Computed values

Tl2Te3 (No. 9) by r2SCAN meta-GGA -> length of lattice vector a 12.103 angstrom, b-axis length 6.841 angstrom, length of lattice vector c 10.364 angstrom, beta 121.79 deg
KTP-type TlTiO(PO4) by r2SCAN+D4 -> length of lattice vector a 13.029 angstrom, b-axis length 6.568 angstrom, length of lattice vector c 10.494 angstrom; vs experimental value: a = 12.906, b = 6.468, c = 10.519 Å (293 K, diffraction, on the paper's own axes)
Mg3Sb2 (P-3m1), on the r2SCAN+rVV10 structure by evGW0 -> computed band gap 1.0 eV; vs experimental value: band gap = 0.82 eV (hexagonal)
In(OH)3 (No. 148) by revPBE+D3 -> length of lattice vector a 11.365 angstrom, length of lattice vector c 6.889 angstrom